Calculated properties

* Fe₄As₅O₁₃ (space group No. 2): vdW-DF2 (remark: not the ground state) net magnetization 0.86 Bohr magnetons per atom
* USbTe (space group No. 139): HSE net magnetization 0.92 Bohr magnetons per atom; vs expt.: USbTe (P4/nmm): saturation moment per atom = 0.64 μB (5 K, spontaneous moment from easy-axis magnetisation)
* Pt2MnGa (space group Fm-3m): WC net magnetization 1.01 Bohr magnetons per atom
* Sr₃TiFe₂O₉ (space group No. 123), uniaxially strained by -1.6% along [110]: r²SCAN net magnetization 0.53 Bohr magnetons per atom
* Fe₅Co₃ (space group No. 139): GGA-PBEsol net magnetization 2.28 Bohr magnetons per atom
* NpAu2Si2 (space group I4/mmm): HSE net magnetization 0.79 Bohr magnetons per atom
* Ni₅CoCu₄Bi₂ (space group No. 8): r²SCAN (remark: doubtful: it relaxed to a cell whose proportions differ from the given one's by over 8%) net magnetization 0.29 Bohr magnetons per atom
* Mn₃As (space group No. 223): HISS net magnetization 2.60 Bohr magnetons per atom
* MnPSiO (space group No. 26): vdW-DF2 net magnetization 0.85 Bohr magnetons per atom
* V5Te4 (space group I4/m), at 3 GPa: GGA-PBEsol net magnetization 0.03 Bohr magnetons per atom
* rocksalt USb: HISS net magnetization 1.50 Bohr magnetons per atom
* TiMnCoGa (space group No. 216), -2.4% biaxial strain parallel to (001): mTASK net magnetization 1.21 Bohr magnetons per atom
* MnAlGe (space group Pmmn), spins up-down-up-down: GGA-PBEsol net magnetization 0.00 Bohr magnetons per atom; vs expt.: MnAlGe (Cu2Sb type, P4/nmm): saturation moment per atom = 0.567 μB (spontaneous moment)
* MnTe₂ (space group No. 64), +0.8% biaxial strain parallel to (001): r²SCAN+rVV10 net magnetization 1.06 Bohr magnetons per atom
* UPSe (space group No. 129): PBEsol+U net magnetization 0.71 Bohr magnetons per atom; vs expt.: UPSe (I4/mmm): saturation moment per atom = 0.3433 μB (5 K, spontaneous moment from easy-axis magnetisation)
* HoSCl (space group No. 59), at 2 GPa: r²SCANh net magnetization 1.33 Bohr magnetons per atom
* HCoOCl (space group No. 186), moments alternating up-down-up-down: r²SCAN net magnetization 0.00 Bohr magnetons per atom
* Ti2CoN2 (space group I4/mmm), on the lattice of Hf2CoN2: HSE (remark: doubtful) net magnetization 0.23 Bohr magnetons per atom
* MgTi₃Fe₄ (space group No. 166): PBEsol+SOC net magnetization 0.21 Bohr magnetons per atom
* CaTiF5 (space group C2/c): DFT-LDA net magnetization 0.14 Bohr magnetons per atom
* NiAuPd3Ag (space group P-6m2): LAK net magnetization 0.19 Bohr magnetons per atom
* Zn7CuO8 (space group P4/mmm): HSE net magnetization 0.06 Bohr magnetons per atom
* VCo3Pd2 (space group C2/m): GGA-PBEsol (remark: doubtful) net magnetization 0.49 Bohr magnetons per atom
* Ti₄CoCu (space group No. 123), +1% biaxial strain parallel to (110): r²SCAN+SOC net magnetization 0.11 Bohr magnetons per atom
* Fe₃Cu (space group No. 25): BEEF-vdW net magnetization 1.77 Bohr magnetons per atom
* Fe₃CoMn₂ (space group No. 12), -1.6% biaxial strain parallel to (001): GGA-PBEsol (remark: doubtful) net magnetization 0.17 Bohr magnetons per atom
* Rb2CuCrI6 (space group P-3m1): HSE net magnetization 0.30 Bohr magnetons per atom
* Zn₃MnO₄ (space group No. 47): r²SCAN net magnetization 0.00 Bohr magnetons per atom
* Fe₄Co (space group No. 12): r²SCAN net magnetization 2.44 Bohr magnetons per atom
* La₃TiAl₂O₉ (space group No. 164), +1.5% biaxial strain parallel to (112̄0): GGA-PBEsol net magnetization 0.06 Bohr magnetons per atom
* ScFe₅ (space group No. 191), strained +1.5% in shear between [11̄00] and [112̄0]: GGA-PBEsol net magnetization 1.42 Bohr magnetons per atom
* FePd3Ag (space group Cmcm): HISS (remark: doubtful: it relaxed to a cell whose proportions differ from the given one's by over 8%) net magnetization 0.78 Bohr magnetons per atom